Sr2InMnGe2 [Pnma, #62]
functional: DFT (PBE)
atomic volume: 25 Å³/atom

ZrCu [P4/nmm, #129], on the lattice of ZrAg
functional: DFT (PBEsol)
average distance from each atom to its closest neighbor: 2.814 Å
mean bond length between the Cu site and its 14 nearest neighbours: 3.067 Å

RbLaTiO4 [I4mm]
functional: r2SCAN+rVV10
theoretical bandgap: 3.0 eV

WMoTe4 [P-6m2], at 6 GPa
functional: rev-vdW-DF2
remark: doubtful
direction-averaged hole mass mh (harmonic mean): 0.604 mₑ

ordered MoSe1.75S0.25, sheet
functional: PW91
remark: doubtful
EA: 3.8 eV

AuCrO2 [C2/m, #12]
functional: LDA+U
largest local magnetic moment (spin contribution): 2.736 Bohr magnetons

rutile magnesium difluoride, -2.4% biaxial strain in the (001) plane
functional: GW (G0W0 from PBE)
theoretical Eg (direct): 11.56 eV
lab value: unstrained MgF2 (P42/mnm): band gap 12.4 eV (reflectance)

Nb2TiWO8 [Cm, #8]
functional: PET-OMat-S (machine-learned potential)
remark: doubtful: it relaxed to a cell whose proportions differ from the given one's by over 8%
atomic volume: 14 Å³/atom

ordered Hf0.25Zr0.25Ti0.5N [Pmmm, #47], +2.4% biaxial strain in the (100) plane
functional: DFT (PBEsol)
density of states N(E) averaged over approximately EF ± 0.2 eV: 0.419 states/eV per atom
energy relative to the unstrained structure: 20.88 meV/atom
mean in-plane stress σ∥ (positive = tensile): 12.76 GPa

HfW3Mo2N6 [C2/m, #12], -3.6% biaxial strain in the (001) plane
functional: rev-vdW-DF2
density of states N(E) averaged over approximately EF ± 0.4 eV: 0.381 states/eV per atom

PdAu [R-3m, #166]
functional: DFT (PBEsol)
atomic volume: 16 Å³/atom

Ti4CrC5 [R-3m]
functional: DFT (PBE)
remark: doubtful
density of states N(E) averaged over approximately EF ± 0.2 eV: 0.291 states/eV per atom
spin polarization around the Fermi energy: 10.12 %

Li4CuCoO4 [P2/m, #10], -1% biaxial strain in the (001) plane
functional: DFT (PBE)
atomic volume: 9 Å³/atom

Pb3S2Se [P-3m1, #164], -3% biaxial strain in the (0001) plane
functional: PET-OMat-S (machine-learned potential)
energy relative to the unstrained structure: 10.36 meV/atom
mean in-plane stress σ∥ (positive = tensile): -2.026 GPa

ordered In0.5Al0.5P0.5Sb0.5 [P3m1, #156]
functional: optB86b-vdW
theoretical bandgap: 0.0 eV

Pt2AuAg [P2/m, #10]
functional: DFT (PBE)
atomic volume: 17 Å³/atom

La3AgGeS7 [P63, #173], +1% biaxial strain in the (0001) plane
functional: HSE06@PBE
theoretical Eg (direct): 3.564 eV
lab value: unstrained La3AgGeS7 (hexagonal, P63): band gap 2.5 eV

GdCo6Ni3As5 [P63/mmc, #194]
functional: PBE+U
atomic volume: 14 Å³/atom

ZrSi4C5 [P3m1, #156]
functional: GFN1-xTB (tight binding)
frequency of the lowest Γ-point optical mode (negative values denote imaginary frequencies): 50.01 cm-1

W4GaS8 [F-43m, #216], +1.5% biaxial strain in the (001) plane
functional: DFT (PBE)
energy relative to the unstrained structure: 3.472 meV/atom
mean in-plane stress σ∥ (positive = tensile): 2.118 GPa

PdCoSi2 [P4mm, #99]
functional: DFT (PBEsol)
ρ_calc: 7.379 g/cm^3
average distance from each atom to its closest neighbor: 2.330 Å
lattice parameter a: 3.166 Å
length of lattice vector c: 14.91 Å
mean bond length between the Co site and its 10 nearest neighbours: 2.525 Å

wurtzite AlP [P63mc]
functional: GW (G0W0 from PBE)
theoretical bandgap: 2.8 eV
lab value: AlP (cubic, F-43m): band gap 2.4 eV (298 K)

antifluorite Na2Se [Fm-3m], +2% uniaxial strain along [001], other dimensions held
functional: DFT (PBE)
average distance from each atom to its closest neighbor: 2.981 Å
smallest first-neighbour distance of selenium: 2.981 Å
longest Se–neighbour distance in the first coordination sphere: 2.981 Å

Mg2C2O3Se3 [C2, #5], on the lattice of Mg2C2O3S3
functional: PBE0@PBE
theoretical Eg (direct): 4.241 eV

FeCoPdNi [Pmmm, #47]
functional: DFT (PBEsol)
density of states N(E) averaged over approximately EF ± 0.2 eV: 0.766 states/eV per atom
⟨vF⟩: 3.526 10⁵ m/s
spin polarization around the Fermi energy: -60.23 %
largest local magnetic moment (spin contribution): 2.895 Bohr magnetons

YAl3O6 [C2/m, #12], -3.6% biaxial strain in the (001) plane
functional: GW (G0W0 from PBEsol)
theoretical bandgap: 7.2 eV

monoclinic CoSb2 [P21/c], +2.4% uniaxial strain along [100]
functional: DFT (PBEsol)
density of states N(E) averaged over approximately EF ± 0.4 eV: 0.293 states/eV per atom
energy relative to the unstrained structure: 5.644 meV/atom
axial stress under uniaxial loading (tensile positive): 4.066 GPa

Au2AgSn [C2/m], at 0.5 GPa
functional: MACE-MPA-0 (machine-learned potential)
atomic volume: 20 Å³/atom

In5Ga2PAs6 [R3m, #160], -0.75% biaxial strain in the (0001) plane
functional: DFT (PBEsol)
theoretical bandgap: 0.0 eV

elemental antimony [P63/mmc, #194]
functional: DFT (PBE)
atomic volume: 27 Å³/atom
lab value: volume 25.11 Å³/atom (diffraction)

Li2PbGeS4 [I-42m, #121]
functional: DFT-LDA
theoretical bandgap: 2.1 eV
lab value: band gap 2.41 eV

ordered CaZr0.5Ti0.5O2S [I4mm, #107]
functional: DFT (PBE)
remark: doubtful: it includes the strain energy of another functional's geometry
formation enthalpy: -2.7 eV atom⁻¹